AgBiMn2O6 [No. 65] | PBE+U | largest local spin magnetic moment μ_spin 3.560 Bohr magnetons
BiRuO3 [No. 160] | HSE06 | largest local spin magnetic moment μ_spin 0.789 Bohr magnetons
PbMnSe2 [I41/amd] | GGA-PBE | largest local spin magnetic moment μ_spin 4.277 Bohr magnetons
manganese metagermanate ilmenite, under 20 GPa | LDA | largest local spin magnetic moment μ_spin 4.637 Bohr magnetons; vs measured: MnGeO3 (R-3) at ambient pressure: ordered moment 4.6 μB (for Mn, 4.2 K, time-of-flight neutron powder diffraction)